When Ga3InP2Sb2 in No. 38 (on the lattice of InGa3P2As2) is calculated with HSE06, the lowest optical phonon frequency at Γ (imaginary shown as negative) is 33.94 1/cm.
We ran LDA on OSb2Se2 in No. 36 and found that its V/N is 22 A^3/atom.
We ran r2SCAN on C2HfNb2 in No. 166 and found that its D(E) averaged from about 0.2 eV below to about 0.2 eV above E_F is 0.245 states/eV per atom, its direction-averaged Drude plasma frequency is 3.796 eV, its ω_p (basal plane) is 3.923 eV, its Drude plasma energy ħω_p along the c axis is 3.526 eV, its orientation-averaged ρλ product is 20.68 10⁻¹⁶ Ω m² and its basal-plane resistivity scaling figure of merit (ρ_0λ) is 19.44 10⁻¹⁶ Ω m².
When MnP-type PdSi in Pnma (-3.6% biaxial strain in the (100) plane, other dimensions held) is calculated with r2SCAN, the nearest-neighbor distance averaged over all atoms is 2.408 Å, the minimum first-shell coordination distance d_min of Si is 2.408 Å and the longest Si bond length in the first coordination shell is 2.687 Å.
When AlGa3P2Sb2 in No. 35 is calculated with HSE06, the V/N is 24 A^3/atom.
We ran r2SCAN on HfN3Zr2 in No. 71 and found that its V/N is 12 A^3/atom.
We ran HSE06+D3 on osmium tetroxide in No. 121 (at 6 GPa) (remark: doubtful: two programs disagree under rVV10) and found that its c-axis length is 7.730 Å, its nearest-neighbor distance averaged over all atoms is 1.697 Å and its average Os-site bond length (4 nearest neighbors) is 1.697 Å.
We ran SG4 on titanium monoboride in No. 62 and found that its V/N is 10 A^3/atom. When it is measured, the volume is 10.67 Å³/atom (diffraction).
When Ge3S2Te in No. 164 is calculated with r2SCAN, the density ρ is 5.189 g/cm3, the nearest-neighbor distance averaged over all atoms is 2.766 Å, the length of lattice vector a is 3.964 Å, the c-axis length is 9.635 Å and the average Ge-site bond length (6 nearest neighbors) is 2.798 Å.
We ran PBEsol+DMFT on AgCa2NRh in No. 123 and found that its max. long-lived d moment (PM state) is 0.069 μB, its highest instantaneous on-site magnetic moment of the d electrons is 1.154 μB and its effective mass enhancement is 1.048.
We ran PBEsol on LiTaSe2 in P-6m2 and found that its calculated E_g is 0.5 eV.
When Cu2STe in No. 160 is calculated with PBEsol, the D(E) averaged from about 0.2 eV below to about 0.2 eV above E_F is 0.774 states/eV per atom, the Fermi velocity averaged over the Fermi surface is 4.738 10⁵ m/s, the single-crystal elastic constant C11 is 72.74 GPa, the single-crystal elastic constant C12 is 75.19 GPa, the single-crystal elastic constant C13 is 68.49 GPa and the single-crystal elastic constant C33 is 85.52 GPa.
When MgSnZr4 in No. 97 is calculated with PET-OMat-S (machine-learned potential), the single-crystal elastic constant C11 is 110.8 GPa, the single-crystal elastic constant C12 is 61.44 GPa, the single-crystal elastic constant C13 is 63.24 GPa, the single-crystal elastic constant C33 is 140.1 GPa and the single-crystal elastic constant C44 is -59.38 GPa.
We ran OFR2 on CuNaSe in No. 194 and found that its calculated E_g is 0.3 eV.
We ran MACE-MPA-0 (machine-learned potential) on AgBi3O6 in No. 10 and found that its formation enthalpy is -1.1 eV/atom.
When H6Rb2Si in No. 225 is calculated with PBEsol, the formation enthalpy is -0.2 eV/atom.
When Ca4I2STe in No. 10 is calculated with r2SCAN-L, the calculated E_g is 0.0 eV.
We ran r2SCAN on SrLuZn2Si2 in P-3m1 and found that its formation enthalpy is -0.6 eV/atom.
We ran r2SCAN on Cd2S4Si in No. 121 (+2% uniaxial strain along [100]) and found that its c-axis length is 9.576 Å, its density ρ is 3.630 g/cm3, its nearest-neighbor distance averaged over all atoms is 2.249 Å, its minimum first-shell coordination distance d_min of Si is 2.130 Å, its longest Si bond length in the first coordination shell is 2.130 Å and its ⟨ε_⊥⟩ is -0.706 %.
When Au2Pd2In in C2/m is calculated with SevenNet-l3i5 (machine-learned potential), the K_0 is 126 GPa.
When MgTiRuIr in F-43m (+1% biaxial strain in the (111) plane) is calculated with HSE06, the V/N is 15 A^3/atom.
We ran PET-OMAD-S (machine-learned potential) on AsIn4P2Sb in No. 156 and found that its V/N is 28 A^3/atom.
We ran r2SCAN+D3(BJ)-ATM on GeS4Se4Si3 in No. 1 (remark: doubtful) and found that its hole effective mass (harmonic mean over directions) is 1.070 m0.
When Br2ClI3Rb2Zr in No. 8 is calculated with HSE06, the V/N is 41 A^3/atom.